Simulation summary

[SevenNet-0 (machine-learned potential)] NiAgIn4 (space group I422): volume per atom = 21.2 A^3/atom
[HSE06@PBE] thallium gallium ditelluride (TlGaTe2) (space group No. 140), (1 0 1)-oriented surface, 10.5 Å film: calculated lowest direct band-gap energy E_dir = 1.359 eV
[HSE06@PBE] GaAl5N6 (space group P31m), C substituting for N (site 2 of 3), 5.56% C: calculated widest band gap in the vicinity of the Fermi level = 3.041 eV, calculated gap between the highest occupied and lowest unoccupied levels = 1.280 eV, total spin moment ms of the cell = 1 Bohr magnetons, maximum site-projected spin moment = 0.174 Bohr magnetons
[GGA-PBE] ordered Hf0.5Ti0.5O2 (space group No. 119), (1 0 0)-oriented surface, 5.8 Å film: ionization energy = 6.61 eV
[GGA-PBE] Al2NAs (space group No. 156): unit cell dimension a = 3.552 Å, c lattice constant = 5.977 Å, theoretical density = 3.634 g/cm3, mean distance to the closest neighbouring atom = 2.063 Å, mean nearest-neighbour distance of Al = 2.001 Å
[PBE0@PBE] 4H-tin(IV) sulfide, isolated sheet, 4 layers: calculated lowest direct band-gap energy E_dir = 3.033 eV; vs measured: bulk SnS2 (CdI2 type, P-3m1): smallest direct gap 2.88 eV (single crystal, forbidden direct transitions, optical absorption)
[WC] Fe2PtNi (space group No. 47), (1 1 0)-oriented surface, 8.5 Å film: net magnetic moment μ = 1.66 μB/atom
[PET-OMat-S (machine-learned potential)] Cd5SSe4 (space group Imm2), neutral Li interstitial, 30-atom cell, from the pure elements: E_f = -0.87 eV
[SevenNet-0 (machine-learned potential)] PdNiGeSi (space group Pmn21) (remark: doubtful: it relaxed to a cell whose proportions differ from the given one's by over 8%): lowest Γ-point phonon frequency excluding acoustic modes (imaginary reported as negative) = 72.05 cm-1
[GGA-PBEsol] CuPt-ordered InP0.5As0.5, (11-20)-oriented surface, 4.2 Å film: EA = 3.64 eV
[GGA-PBEsol] α-cristobalite silicon dioxide (space group No. 96), (0 0 1)-oriented surface, 7.0 Å film: mean distance to the closest neighbouring atom = 1.585 Å, slab thickness between the outermost nuclei = 6.108 Å, shortest interatomic contact = 1.524 Å
[GGA-PBE] MgZnSe2 (space group P4/mmm), Cl substituting for Se (next to 4 Mg and 2 Zn), 1 in 16: mean density of states in a window of roughly ±0.4 eV centred on EF = 0.053 states/eV per atom
[r2SCAN meta-GGA] L12 MnPt3 (space group No. 221): mean density of states in a window of roughly ±0.2 eV centred on EF = 0.643 states/eV per atom, spin polarization ratio near the Fermi energy = 18.74 %, maximum site-projected spin moment = 4.031 Bohr magnetons; vs measured: ordered moment 3.6 μB (for Mn, 77 K, neutron diffraction with magnetization)
[GGA-PBE] 2H-LiNbS2 (space group No. 194): calculated bandgap energy = 0.69 eV
[DFT-LDA] barium silicide (BaSi2) (space group No. 191): mean density of states in a window of roughly ±0.2 eV centred on EF = 0.571 states/eV per atom, avg. Fermi velocity vF = 5.671 10⁵ m/s
[GGA-PBEsol] ordered Ca0.75Sr0.25 (space group No. 221) (remark: doubtful): avg. Fermi velocity vF = 2.825 10⁵ m/s
[rev-vdW-DF2] PbO (space group Pmn21), sheet, 2 layers: calculated lowest direct band-gap energy E_dir = 2.109 eV; vs measured: bulk PbO (P4/nmm): smallest direct gap 2.84 eV (300 K, optical absorption)
[GGA-PBEsol] tetragonal yttrium oxide chloride (space group No. 129), Sr_Y, 1 in 8 (remark: doubtful: it includes the strain energy of another functional's geometry): substitutional energy = 3.91 eV
[RPBE+D3] Janus SnSSe (space group No. 156), Br_S, 1 in 9 (remark: doubtful: it includes the strain energy of another functional's geometry): substitutional energy = -0.20 eV
[GGA-PBE] CoAgCu (space group P21/m), (010) surface, 6.7 Å film: net magnetic moment μ = 0.60 μB/atom
[PET-OMat-S (machine-learned potential)] ordered Sc0.5In0.5N (space group No. 166), (11-20)-oriented surface, 4.9 Å film: surface energy per unit area = 2.04 J m-2
[GW (G0W0 from PBE)] ordered Sc0.5Al0.5N (space group No. 12): calculated bandgap energy = 1.98 eV
[GGA-PBEsol] Cd2AsPO6, isolated sheet (remark: doubtful: the cell and its end members may not have kept one structure): E_mix (reference: CdPO3 and CdAsO3 sheets of the same type) = 0.425 meV/atom
[DFT-LDA] CoFe2 (space group No. 65), (0 1 0)-oriented surface, 5.9 Å film: work function = 5.24 eV